First-principles data

When cubic MnRuNiAl (space group F-43m) (+2.25% [001] uniaxial strain, lateral dimensions fixed) is calculated with r²SCAN+rVV10, the density of states within about 0.2 eV of the Fermi level is 0.406 states/eV per atom, the mean Fermi velocity is 2.017 10⁵ m/s, the spin polarisation near the Fermi level is 74.08 %, the largest spin moment on one atom is 3.513 μB, the energy relative to the unstrained cell is 5.617 meV/atom and the uniaxial stress, positive in tension is 6.087 GPa.
When NiPt (space group Pm-3m) (on the lattice of NiAl) is calculated with DFT-LDA, the density of states within about 0.2 eV of the Fermi level is 1.481 states/eV per atom, the mean Fermi velocity is 3.217 10⁵ m/s and the largest spin moment on one atom is 0.000 μB. As measured, unstrained Ni0.5Pt0.5 (alloy, Fm-3m) has an ordered moment of 0.28 μB (for Ni, magnetic diffuse neutron scattering).
When tetragonal CaAuZn2Sn (space group I4mm) is calculated with r²SCAN+SOC, the density of states within about 0.2 eV of the Fermi level is 0.397 states/eV per atom.
We ran TM on cubic HfPtZn2 (space group F-43m) and found that its density of states within about 0.2 eV of the Fermi level is 0.381 states/eV per atom and its mean Fermi velocity is 4.220 10⁵ m/s.
When rhombohedral LaPd2Au (space group R-3m) is calculated with SCAN, the density of states within about 0.2 eV of the Fermi level is 0.385 states/eV per atom and the mean Fermi velocity is 6.855 10⁵ m/s.
We ran r²SCAN+SOC on tetragonal TaIr2Cu (space group I4/mmm) (-0.8% (001) biaxial strain) and found that its density of states within about 0.2 eV of the Fermi level is 0.543 states/eV per atom, its mean Fermi velocity is 4.954 10⁵ m/s, its energy relative to the unstrained cell is 1.402 meV/atom and its mean in-plane stress, positive in tension is -1.960 GPa.
When hexagonal BaAu2 (space group P6/mmm) is calculated with HSE (remark: doubtful), the density of states within about 0.2 eV of the Fermi level is 0.277 states/eV per atom and the mean Fermi velocity is 7.349 10⁵ m/s.
We ran DFT-LDA on rhombohedral Sn2Si7C (space group R3m) (-0.75% (0001) biaxial strain) and found that its density of states within about 0.2 eV of the Fermi level is 0.118 states/eV per atom, its energy relative to the unstrained cell is 1.334 meV/atom and its mean in-plane stress, positive in tension is -1.397 GPa.
We ran HSE on cubic ZrSi (space group Fm-3m) and found that its density of states within about 0.2 eV of the Fermi level is 0.179 states/eV per atom and its mean Fermi velocity is 5.374 10⁵ m/s.
When tetragonal Nb2VRh (space group P4/mmm) is calculated with rVV10, the density of states within about 0.2 eV of the Fermi level is 0.954 states/eV per atom and the mean Fermi velocity is 2.850 10⁵ m/s.
We ran HSEsol on Al4AsS3 (space group I4/mmm) (+3.6% uniaxial strain along [001], other dimensions held) and found that its density of states within about 0.2 eV of the Fermi level is 0.289 states/eV per atom, its energy relative to the unstrained cell is 9.770 meV/atom and its uniaxial stress, positive in tension is 4.521 GPa.
We ran r²SCAN on tetragonal Ga3AsBi2 (space group I-4m2) and found that its density of states within about 0.2 eV of the Fermi level is 0.037 states/eV per atom.
When monoclinic TiZrSi2 (space group C2/m) is calculated with r²SCAN, the density of states within about 0.2 eV of the Fermi level is 0.499 states/eV per atom, the mean Fermi velocity is 4.640 10⁵ m/s, the Drude plasma energy (mean over directions) is 5.163 eV and the resistivity times mean free path, ρλ (mean over directions) is 11.41 10⁻¹⁶ Ω m².
When tetragonal MgTiRu2 (space group P4/mmm) (same cell size and shape as MgVRu2) is calculated with GGA-PBEsol, the density of states within about 0.2 eV of the Fermi level is 0.941 states/eV per atom, the mean Fermi velocity is 3.881 10⁵ m/s, the Drude plasma energy (mean over directions) is 6.322 eV, the Drude plasma energy (in the basal plane) is 6.449 eV, the Drude plasma energy (along c) is 6.062 eV and the resistivity times mean free path, ρλ (mean over directions) is 6.751 10⁻¹⁶ Ω m².
When tetragonal Sc2Se (space group P4/nmm) is calculated with GGA-PBEsol, the density of states within about 0.2 eV of the Fermi level is 0.871 states/eV per atom.
When tetragonal Ru3Mo3N4 (space group P4mm) is calculated with AM05, the density of states within about 0.2 eV of the Fermi level is 0.766 states/eV per atom, the spin polarisation near the Fermi level is 2.57 % and the largest spin moment on one atom is 0.406 μB.
We ran TPSS on cubic NbRuCuAl (space group F-43m) and found that its density of states within about 0.2 eV of the Fermi level is 0.932 states/eV per atom and its mean Fermi velocity is 2.557 10⁵ m/s.
When Mg2ZrPt4Ge (space group P4/mmm) is calculated with OFR2, the density of states within about 0.2 eV of the Fermi level is 0.569 states/eV per atom.
When tetragonal CrFe2Pd2 (space group I4/mmm) (pressure: 3 GPa) is calculated with GGA-PBEsol (remark: doubtful), the density of states within about 0.2 eV of the Fermi level is 1.124 states/eV per atom, the spin polarisation near the Fermi level is -9.90 % and the largest spin moment on one atom is 2.086 μB.
When PdAl6Ge2 (space group P-62m) is calculated with HISS, the density of states within about 0.2 eV of the Fermi level is 0.245 states/eV per atom.
We ran GGA-PBEsol on cubic V3CuN (space group Pm-3m) and found that its density of states within about 0.2 eV of the Fermi level is 1.026 states/eV per atom, its shear modulus (Hill average) is 95.81 GPa, its Young's modulus (Hill average) is 253.2 GPa, its elastic constant C11 is 405.2 GPa, its elastic constant C12 is 151.9 GPa and its elastic constant C44 is 79.40 GPa.
We ran TM on CsCl-type PdLi (space group Pm-3m) and found that its density of states within about 0.2 eV of the Fermi level is 0.363 states/eV per atom and its mean Fermi velocity is 7.113 10⁵ m/s.
We ran optB88-vdW on orthorhombic Sr2Ni2Si5Ge (space group Amm2) and found that its density of states within about 0.2 eV of the Fermi level is 0.331 states/eV per atom.
We ran rVV10 on rhombohedral Ag2Ga2S3Se (space group R3m) and found that its density of states within about 0.2 eV of the Fermi level is 0.431 states/eV per atom.
We ran r²SCAN on trigonal MgAu2ZnIn (space group P3m1) and found that its density of states within about 0.2 eV of the Fermi level is 0.244 states/eV per atom.
When epsilon-Au3In (-0.75% (001) biaxial strain) is calculated with HSE, the density of states within about 0.2 eV of the Fermi level is 0.259 states/eV per atom, the energy relative to the unstrained cell is 1.226 meV/atom and the mean in-plane stress, positive in tension is -1.286 GPa.
When tetragonal TiCuZn (space group P4mm) (same cell size and shape as TiRhZn) is calculated with r²SCAN, the density of states within about 0.2 eV of the Fermi level is 0.644 states/eV per atom, the spin polarisation near the Fermi level is 21.97 %, the largest spin moment on one atom is 0.762 μB, the Drude plasma energy (mean over directions) is 4.324 eV, the Drude plasma energy (in the basal plane) is 4.516 eV and the Drude plasma energy (along c) is 3.909 eV.
We ran GGA-PBEsol on monoclinic PbSi4GeC4 (space group Cm) and found that its density of states within about 0.2 eV of the Fermi level is 0.132 states/eV per atom, its shear modulus (Hill average) is 83.29 GPa, its Young's modulus (Hill average) is 211.2 GPa, its Poisson's ratio (Hill average) is 0.268, its longitudinal speed of sound in a polycrystal is 6.931 km/s and its transverse speed of sound in a polycrystal is 3.903 km/s.
When tetragonal ScPt2Sn (space group P4/mmm) is calculated with GGA-PBEsol, the density of states within about 0.2 eV of the Fermi level is 0.505 states/eV per atom, the mean Fermi velocity is 5.262 10⁵ m/s, the elastic constant C11 is 207.8 GPa, the elastic constant C12 is 103.3 GPa, the elastic constant C13 is 153.8 GPa and the elastic constant C33 is 208.3 GPa.
When cubic YAuAgAl (space group F-43m) is calculated with revTPSS, the density of states within about 0.2 eV of the Fermi level is 0.374 states/eV per atom and the mean Fermi velocity is 6.898 10⁵ m/s.
We ran r²SCAN on tetragonal InCuAsO4 (space group I-4) (same cell size and shape as AgCuAsO4) and found that its density of states within about 0.2 eV of the Fermi level is 0.224 states/eV per atom.
We ran HSE on monoclinic Y2CoGa3 (space group Cm) and found that its density of states within about 0.2 eV of the Fermi level is 0.511 states/eV per atom.